Simulation summary

Calculations on SrSnO₃ in P6₃mc with DFT-PBE yield a volume of 17.7 Å³/atom. As measured, SrSnO3 (Pnma) has a volume of 13.13 Å³/atom (diffraction).
Calculations on WRuAl₃ in I4mm with DFT (r2SCAN) yield a volume of 14.2 Å³/atom.
Calculations on CoPd in Pm-3m with PET-OMat-S (machine-learned potential) yield a volume of 13.4 Å³/atom.
With DFT (r2SCAN), we obtain for rutile ZnF₂ in P4₂/mnm a volume of 11.6 Å³/atom. As measured, ZnF2 (P42/mnm) has a volume of 11.56 Å³/atom (diffraction).
With PET-MAD-S 1.6+D3(BJ) (machine-learned potential), we obtain for InGaSSe in P3̄m1 (ε_biax = +1.2% in the (0001) plane) a volume of 25.7 Å³/atom.
With PET-OMAD-S (machine-learned potential), we obtain for ZrTi₃Si₄ in Pm (ε_biax = +2% in the (100) plane) a volume of 15.7 Å³/atom.
Calculations on MgGa₂S₂Se₂ in C2 (ε_biax = +0.75% in the (001) plane) with DFT-PBE yield a volume of 24.9 Å³/atom.
With DFT-PBE, we obtain for NaBaIn₂GaP₄ in P4̄2m ([001] axis strained uniaxially by -1.5%) a volume of 28.5 Å³/atom.
Calculations on SnBi₂Te₄ in I4̄m2 (pressurized to 4 GPa) with GFN1-xTB (tight binding) yield a volume of 28.9 Å³/atom.
Calculations on Ca₂NbSnO₆ in I4/m (pressurized to 5 GPa) with DFT-PBEsol yield a volume of 12.2 Å³/atom.
With DFT-PBEsol, we obtain for W₂CoCu in P4/mmm a volume of 13.2 Å³/atom.
Calculations on Ga₄GeS₈ in C2/m with PBE+D3(BJ) yield a volume of 20.8 Å³/atom.
Calculations on Hf₄CrN₅ in I4/m with DFT-PBEsol yield a volume of 10.9 Å³/atom.
With DFT (LDA), we obtain for MgSnO₂ in P4mm a volume of 16.9 Å³/atom.
With DFT (LDA), we obtain for Na2Zn3Te4 in P-43m a volume of 28.1 Å³/atom.
Calculations on NaZnAs in P4/nmm (+0.75% biaxial strain in the (001) plane) with SevenNet-l3i5 (machine-learned potential) yield a volume of 21.1 Å³/atom.
Calculations on AgCo₂Sn in Pmm2 with MACE-MPA-0 (machine-learned potential) yield a volume of 15.1 Å³/atom.
With DFT (r2SCAN), we obtain for NaPbI3 in Pm-3m a volume of 50.4 Å³/atom.
With MACE-MPA-0 (machine-learned potential), we obtain for SnGeSi₁₀ in Cm a volume of 21.8 Å³/atom.
With rev-vdW-DF2, we obtain for TiSeTe in P6̄m2 a volume of 24.4 Å³/atom.
With PBE+U, we obtain for SrCaTi₂O₆ in P4/mmm a volume of 12.2 Å³/atom.
Calculations on ZnSe in P63mc with DFT-PBEsol yield a volume of 22.4 Å³/atom. In the lab, ZnSe (F-43m) shows a volume of 22.55 Å³/atom (diffraction).
Calculations on PtPd₂NiSi₄ in Pm (ε_biax = +1.5% in the (001) plane) with SevenNet-l3i5 (machine-learned potential) yield a volume of 14.6 Å³/atom.
Calculations on Zr₃Si₃N₈ in C2 with MACE-MPA-0 (machine-learned potential) yield a volume of 12.2 Å³/atom.
With DFT-PBEsol, we obtain for Hf4CoIr3Sb4 in P-43m a volume of 19.9 Å³/atom.
Calculations on K₃NaW₂O₆ in P3̄ with MS2 yield a volume of 20.5 Å³/atom.
Calculations on Be2ZnF6 in C222 with DFT (r2SCAN) yield a volume of 14.9 Å³/atom.
With Stillinger-Weber (force field), we obtain for CdHgZn₂S₄ in P3m1 (ε_biax = +2.4% in the (0001) plane) a volume of 22.8 Å³/atom.
Calculations on BaZn2PAs in P4mm with DFT (r2SCAN) yield a volume of 25.9 Å³/atom.
Calculations on CoNiSi₂ in Pmm2 ([001] axis strained uniaxially by -1%) with DFT-PBEsol yield a volume of 11.0 Å³/atom.
With DFT-PBE, we obtain for SnSi4C5 in I-4m2 (+1.5% biaxial strain in the (001) plane) a volume of 11.8 Å³/atom.
With DFT-PBEsol, we obtain for Zr₄Si₃Ge in P2/m a volume of 17.9 Å³/atom.